1. HfZrGe (I4/mmm): r²SCAN electric field gradient (EFG) V_zz at hafnium nuclei -22.0 ×10²¹ V/m², (V_xx − V_yy)/V_zz at the Hf site 0.66, magnitude of e²qQ/h at the Hf site 1797 MHz, max. NQR freq. (Hf) 367 MHz, electric field gradient (EFG) V_zz at zirconium nuclei -6.32 ×10²¹ V/m², (V_xx − V_yy)/V_zz at the Zr site 0.00
2. Pt3CuAl (Cmcm): r²SCAN density of states at the Fermi level with spin-orbit coupling 0.40 per eV per atom, spin-orbit-corrected cohesive energy E_coh 5.18 eV atom⁻¹
3. Ca5Zr3F22 (P21212): r²SCAN valence-band separation E_v1 − E_v2 0.00 eV
4. Sc6Co7Al16 (Fm-3m): r²SCAN C11 225 GPa, C12 84.2 GPa, C44 106 GPa
5. YPt2Si2 (I4/mmm): r²SCAN average Y Bader charge 1.80 e, average Pt Bader charge -1.37 e, average Si Bader charge 0.47 e
6. Ba2HfTaS6 (R-3m): r²SCAN product of resistivity and electron mean free path along the least favourable axis 913 ×10⁻¹⁶ Ω m²
7. CrNiP (P-62m): r²SCAN magnetic moment 1.0 Bohr magnetons per atom [experimental value: CrNiP (Pnma): net moment = 0.272 μB/atom (with 9.7% by weight of a second CrNiP phase, at 4.2 K, from an Arrott plot of magnetisation, on a polycrystal)]
8. Rb3MnF5 (I4/mcm): r²SCAN+U first-neighbor distance r(Mn–F) 1.97 angstrom, first-neighbor distance r(Rb–F) 2.72 angstrom